| Compound | Space group | System | measured | Functional | Remark | Result |
|---|---|---|---|---|---|---|
| TaNbN2 | Pmma | - | - | r²SCAN | - | heat of formation -1.31 eV per atom |
| NbReS2Se2 | R3m, rhombohedral | +1% equibiaxial strain in (0001) | - | LDA (VWN) | - | calculated E_gap 0.00 eV |
| GaAlAs2 | Ima2 | - | - | GGA-PBE | doubtful: it includes the strain energy of another functional's geometry | energy difference ΔE with respect to the R3m ordered configuration 0.408 meV/atom |
| ZrPtSi | F-43m | -1.5% biaxial strain in the (001) plane | unstrained ZrPtSi (Pnma): volume = 16.17 Å³/atom (295 K, diffraction) | PET-MAD-S 1.6+D3(BJ) (machine-learned potential) | - | volume per atom 18.5 A^3/atom |
| YLaSiGeO7 | P1, triclinic | +3.6% equibiaxial strain in (010) | - | GGA-PBEsol | - | cell length a 4.995 angstrom; b lattice parameter 5.630 angstrom; c-axis length 6.062 angstrom; theoretical density 4.541 g/cm^3; mean NN distance 1.808 angstrom; shortest La–neighbor distance in the first coordination shell 2.373 angstrom |
| NaBiSn2O6 | P4mm, tetragonal | - | - | GGA-PBE | - | volume per atom 14.0 A^3/atom |
| In8SeSTe6 | Cmm2 | - | - | PET-MAD-S 1.6 (machine-learned potential) | - | volume per atom 31.8 A^3/atom |
| ordered AlP0.75As0.25 | Amm2, orthorhombic | - | - | GGA-PBEsol | - | bulk elastic modulus 83 GPa |
| PrBiTe2Cl2 | P4mm, tetragonal | - | - | PBE+D3(BJ) | - | volume per atom 27.4 A^3/atom |
| AlN | - | - | volume = 10.43 Å³/atom (diffraction) | rev-vdW-DF2 | - | volume per atom 10.6 A^3/atom |
| MgCdZnO3 | P3m1, trigonal | - | - | GW (G0W0@PBE) | - | calculated E_gap 2.14 eV |
| LaYTi2O6 | P4/mmm, tetragonal | - | - | LDA | - | N(E) within ~0.2 eV of EF 0.350 states/eV per atom |